Compound & Space group & System & Method & Result & measured \\
\hline
CNTi$_{2}$ & Pmmm, no. 47 & Zr incorporated on the Ti sublattice (next to 6 N), 4.17% Zr & DFT (PBEsol) & unit-cell edge length a 3.021 Å; b lattice parameter 4.259 Å; unit cell dimension c 9.058 Å; ⟨d$_{NN}$⟩ (dopant site, 6-fold coordination) 2.179 Å; per-atom volume change ΔV/V$_{0}$ 1.243 % & - \\
ClCu$_{3}$S$_{3}$Te & Cm, no. 8 & Se incorporated on the Cl sublattice, under +0.5% of biaxial strain in the (11-20) plane, 1 in 4 & DFT (PBE) & unit-cell edge length a 8.150 Å; b lattice parameter 7.437 Å; unit cell dimension c 5.531 Å; ⟨d$_{NN}$⟩ (dopant site, 3-fold coordination) 2.381 Å; per-atom volume change ΔV/V$_{0}$ 0.346 % & - \\
Ti2GeSi3 & C2 & - & DFT (PBEsol) & unit-cell edge length a 4.822 Å; b lattice parameter 8.279 Å; unit cell dimension c 4.916 Å; D$_{calc}$ 4.903 g/cm3; ⟨d$_{NN}$⟩ 2.548 Å; angle β between the conventional lattice vectors a and c 119.3 degrees & - \\
perovskite F$_{3}$KMg & Pm$\bar{3}$m, no. 221 & Ag incorporated on the K sublattice, 1 in 7 & DFT (PBEsol) & unit-cell edge length a 3.979 Å; ⟨d$_{NN}$⟩ (dopant site, 12-fold coordination) 2.800 Å; per-atom volume change ΔV/V$_{0}$ -0.867 % & - \\
ordered Hf$_{0.5}$Zr$_{0.5}$N & Pmma, no. 51 & - & DFT (PBEsol) & unit-cell edge length a 5.414 Å; b lattice parameter 3.141 Å; unit cell dimension c 5.442 Å & - \\
GeSiTiV & Pm, no. 6 & Ga incorporated on the Ge sublattice, under -0.8% of biaxial strain in the (010) plane (on the ordered crystal's own axes), 1 in 6 & DFT (PBEsol) & unit-cell edge length a 2.778 Å; b lattice parameter 3.708 Å; unit cell dimension c 5.601 Å; ⟨d$_{NN}$⟩ (dopant site, 12-fold coordination) 2.738 Å; per-atom volume change ΔV/V$_{0}$ 0.227 % & - \\
löllingite-type As$_{2}$Ru & - & - & DFT (PBEsol) & unit-cell edge length a 5.432 Å; b lattice parameter 6.171 Å; unit cell dimension c 2.967 Å & a = 5.41, b = 6.17 Å (on the paper's own axes) \\
PbCdSeTe & R3m & - & DFT (PBE) & unit-cell edge length a 4.361 Å; unit cell dimension c 21.28 Å; D$_{calc}$ 7.476 g/cm3; ⟨d$_{NN}$⟩ 3.006 Å; minimum interatomic distance 2.924 Å & - \\
AlCo$_{4}$Fe$_{2}$In & R$\bar{3}$m, no. 166 & Cr incorporated on the Fe sublattice, 12.5% Cr & DFT (PBEsol) & unit-cell edge length a 4.062 Å; unit cell dimension c 20.08 Å; ⟨d$_{NN}$⟩ (dopant site, 14-fold coordination) 2.661 Å; per-atom volume change ΔV/V$_{0}$ 0.036 % & - \\
MnP-type NiSi & Pnma, no. 62 & - & DFT (PBE) & unit-cell edge length a 5.186 Å; b lattice parameter 3.356 Å; unit cell dimension c 5.619 Å & a = 5.18, b = 3.34, c = 5.62 Å (diffraction, on the paper's own axes) \\
Pt$_{2}$Se$_{3}$Te$_{3}$Zr & Cm, no. 8 & - & r²SCAN+D3(BJ) & unit-cell edge length a 19.47 Å; b lattice parameter 3.863 Å; unit cell dimension c 6.039 Å; D$_{calc}$ 8.057 g/cm3; ⟨d$_{NN}$⟩ 2.594 Å; angle β between the conventional lattice vectors a and c 91.92 degrees & - \\
Al$_{3}$BP$_{4}$ & P$\bar{4}$3m, no. 215 & - & DFT (PBEsol) & unit-cell edge length a 5.241 Å; D$_{calc}$ 2.488 g/cm3; ⟨d$_{NN}$⟩ 2.161 Å; mean bond length at the B site for 4-fold coordination 2.045 Å & - \\
Al$_{2}$AsGaSb$_{2}$ & Cm, no. 8 & - & DFT (r2SCAN) & unit-cell edge length a 7.352 Å; b lattice parameter 12.74 Å; unit cell dimension c 4.255 Å & - \\
rhombohedral Sb & R$\bar{3}$m, no. 166 & substitutional Si, under +1.5% of biaxial strain in the (0001) plane, 1 in 32 & DFT (PBEsol) & unit-cell edge length a 4.389 Å; unit cell dimension c 10.81 Å; ⟨d$_{NN}$⟩ (dopant site, 6-fold coordination) 2.968 Å; per-atom volume change ΔV/V$_{0}$ -0.427 % & - \\
cubic BiLi$_{3}$ & - & In incorporated on the Li sublattice (next to 4 Bi and 4 Li), 4.17% In & DFT (PBEsol) & unit-cell edge length a 6.772 Å; ⟨d$_{NN}$⟩ (dopant site, 8-fold coordination) 3.031 Å; per-atom volume change ΔV/V$_{0}$ 4.434 % & - \\
marcasite-type As$_{2}$Os & - & under +0.5% of biaxial strain in the (010) plane & DFT (PBEsol) & unit-cell edge length a 5.455 Å; b lattice parameter 6.182 Å; unit cell dimension c 3.025 Å & As2Os (Pnnm): a = 5.412, b = 6.19, c = 3.013 Å (diffraction, on the paper's own axes) \\
MgSe$_{8}$Y$_{4}$Zn & I$\bar{4}$m2, no. 119 & - & DFT (PBE) & unit-cell edge length a 8.209 Å; unit cell dimension c 11.60 Å & - \\
HfO$_{6}$Sr$_{2}$Zr & I4/m, no. 87 & N incorporated on the O sublattice (2-fold site), 1 in 18 & DFT (PBE) & unit-cell edge length a 5.796 Å; unit cell dimension c 8.435 Å; ⟨d$_{NN}$⟩ (dopant site, 2-fold coordination) 2.146 Å; per-atom volume change ΔV/V$_{0}$ 0.641 % & - \\
trigonal Te & - & - & PBE+D3(BJ) & unit-cell edge length a 4.312 Å; unit cell dimension c 5.978 Å & a = 4.457, c = 5.926 Å (hexagonal A8) \\
ordered Ba$_{0.5}$Sr$_{0.5}$Bi$_{3}$ & P4/mmm, no. 123 & - & DFT (PBEsol) & unit-cell edge length a 5.022 Å; unit cell dimension c 10.09 Å & - \\
Cd2SSe & P3m1 & Ga substituting for Cd (next to 1 S and 3 Se), 6.25% Ga & DFT (PBEsol) & unit-cell edge length a 4.214 Å; unit cell dimension c 13.76 Å; ⟨d$_{NN}$⟩ (dopant site, 4-fold coordination) 2.447 Å; per-atom volume change ΔV/V$_{0}$ -0.167 % & - \\
ordered HfS$_{1.5}$Se$_{0.5}$ & P3m1, no. 156 & Sc incorporated on the Hf sublattice (next to 6 S), under -1.5% of biaxial strain in the (0001) plane, 1 in 8 & PBE+D3(BJ) & unit-cell edge length a 3.578 Å; unit cell dimension c 11.58 Å; ⟨d$_{NN}$⟩ (dopant site, 6-fold coordination) 2.547 Å; per-atom volume change ΔV/V$_{0}$ -1.330 % & - \\
LaYAlGaO6 & R3 & Zn substituting for Al, 1 in 4 & DFT (PBE) & unit-cell edge length a 5.493 Å; unit cell dimension c 13.31 Å; ⟨d$_{NN}$⟩ (dopant site, 6-fold coordination) 2.052 Å; per-atom volume change ΔV/V$_{0}$ 2.006 % & - \\
C$_{2}$SiTa & P3m1, no. 156 & N incorporated on the C sublattice (next to 3 Si and 1 Ta), 1 in 18 & DFT (PBE) & unit-cell edge length a 3.200 Å; unit cell dimension c 5.589 Å; ⟨d$_{NN}$⟩ (dopant site, 4-fold coordination) 1.999 Å; per-atom volume change ΔV/V$_{0}$ -0.549 % & - \\
CaO$_{3}$Zr & P3m1, no. 156 & Sc incorporated on the Zr sublattice, under +2% of biaxial strain in the (0001) plane (on the ordered crystal's own axes), 1 in 6 & DFT (LDA) & unit-cell edge length a 3.596 Å; unit cell dimension c 5.476 Å; ⟨d$_{NN}$⟩ (dopant site, 4-fold coordination) 2.028 Å; per-atom volume change ΔV/V$_{0}$ 0.172 % & - \\
Al$_{3}$Hf$_{2}$Pd & R$\bar{3}$m, no. 166 & Co incorporated on the Pd sublattice, 1 in 4 & DFT (PBE) & unit-cell edge length a 5.296 Å; unit cell dimension c 12.55 Å; ⟨d$_{NN}$⟩ (dopant site, 6-fold coordination) 2.540 Å; per-atom volume change ΔV/V$_{0}$ -1.365 % & - \\
ordered Mg$_{0.5}$Hg$_{0.5}$Se & R3m, no. 160 & P incorporated on the Se sublattice (next to 1 Hg and 3 Mg), 1 in 14 & DFT (r2SCAN) & unit-cell edge length a 4.268 Å; unit cell dimension c 20.99 Å; ⟨d$_{NN}$⟩ (dopant site, 4-fold coordination) 2.463 Å; per-atom volume change ΔV/V$_{0}$ -0.922 % & - \\
Mo & - & - & DFT (PBE) & unit-cell edge length a 3.158 Å & a = 3.15 Å (bcc, 298 K) \\
ordered Sn$_{0.25}$Si$_{0.25}$Ge$_{0.5}$ & P3m1, no. 156 & In incorporated on the Sn sublattice (site 3 of 3), 1 in 9 & DFT (PBEsol) & unit-cell edge length a 4.117 Å; unit cell dimension c 20.27 Å; ⟨d$_{NN}$⟩ (dopant site, 4-fold coordination) 2.567 Å; per-atom volume change ΔV/V$_{0}$ -0.242 % & - \\
Bi$_{2}$ITe & R$\bar{3}$m, no. 166 & - & r²SCAN+D3(BJ) & unit-cell edge length a 4.385 Å; unit cell dimension c 55.14 Å & a = 4.38 Å (XRD) \\
Al$_{2}$GaInN$_{4}$ & P$\bar{4}$2m, no. 111 & Mg incorporated on the In sublattice, 1 in 4 & DFT (PBE) & unit-cell edge length a 4.572 Å; unit cell dimension c 4.589 Å; ⟨d$_{NN}$⟩ (dopant site, 4-fold coordination) 2.059 Å; per-atom volume change ΔV/V$_{0}$ -1.235 % & - \\
Ag$_{2}$Al$_{3}$ & C2/m, no. 12 & - & DFT (PBE) & unit-cell edge length a 8.737 Å; b lattice parameter 3.953 Å; unit cell dimension c 6.295 Å; D$_{calc}$ 5.722 g/cm3; ⟨d$_{NN}$⟩ 2.689 Å; angle β between the conventional lattice vectors a and c 127.6 degrees & - \\